Calculations on ZrCu7Al5 (space group Cm) with LDA yield a density of states within about 0.4 eV of the Fermi level of 0.293 states/eV per atom.

With PET-OMat-S (machine-learned potential), we obtain for the neutral Ti vacancy (site 1 of 2) in Ti4Zr2C5 (space group R-3m) (relative to the pure elements, supercell of 33 atoms) a formation energy of 4.0 eV.

With r²SCAN+D3(BJ), we obtain for a Se-for-S substitution (site 3 of 7) in TaW3S7Te (space group P3m1) (substituted fraction x = 1/28) a lattice constant a of 3.251 Å, a lattice constant c of 25.19 Å, a mean distance from the doped site to its 3 nearest neighbours of 2.539 Å and a change in volume per atom of 0.380 %.

Calculations on In substituting for Se in plumboselite (Pb3SeO5) (space group Cmc21) (1 in 4) with DD-r²SCANH (remark: doubtful) yield a computed widest gap near the Fermi level of 1.927 eV.

With HSE06, we obtain for Al substituting for Si (site 4 of 4) in La2NiCuSi4 (space group C2) (1 in 16) a density of states within about 0.4 eV of the Fermi level of 0.262 states/eV per atom.

With HSE03, we obtain for the (100) face of SrCu2SiS4 (space group I-42m) (t_film = 15.3 Å) a computed smallest direct gap of 2.318 eV. In the lab, bulk SrCu2SiS4 (P31) shows a smallest direct gap of 3.4 eV (powder, diffuse reflectance).

Calculations on a neutral Ca vacancy (site 2 of 2) in Ca2MnTaO6 (space group P21/m) (40-atom cell) with r²SCAN+rVV10 yield a net spin moment of the cell of 14 μB and a largest spin moment on one atom of 3.126 μB.

With HSE12, we obtain for the (100) face of Cu8Si (space group I4/mmm) (t_film = 15.0 Å) a work function of 4.1 eV.

With r²SCAN-L, we obtain for the neutral Zn vacancy in Zr3Pd2Zn (space group P4mm) (relative to the pure elements, supercell of 24 atoms) (remark: doubtful: it includes the strain energy of another functional's geometry) a formation energy of 1.5 eV.

Calculations on ZnAl2Te4 (zinc aluminum telluride) (space group P-42m) with HISS yield a computed widest gap near the Fermi level of 2.565 eV and a computed gap between filled and empty levels of 2.565 eV.

With r²SCAN, we obtain for a Zr-for-Nb substitution (14-fold site) in Nb4W2Mo3 (space group P-3m1) (substituted fraction x = 1/16) a substitution energy of 0.5 eV.

Calculations on a neutral Zn vacancy (14-fold site) in ScCu2Zn10 (space group P-1) (26-atom cell) with r²SCAN+D3(BJ) yield a density of states within about 0.4 eV of the Fermi level of 0.349 states/eV per atom.

Calculations on a neutral Bi vacancy (site 2 of 2) in ZnBi2MnO6 (space group R3) (30-atom cell) with r²SCAN+rVV10 yield a net spin moment of the cell of 6 μB and a largest spin moment on one atom of 2.578 μB.

Calculations on Mo9PtNiCu (space group P4mm) with r²SCAN yield a density of states within about 0.4 eV of the Fermi level of 0.732 states/eV per atom.

With HSE06, we obtain for Cu2ZnSnS4 (CZTS) (space group P-42c) a computed widest gap near the Fermi level of 1.289 eV and a computed gap between filled and empty levels of 1.289 eV.

Calculations on CaSi3 (space group I4/mmm) with AM05 yield a density of states within about 0.4 eV of the Fermi level of 0.345 states/eV per atom.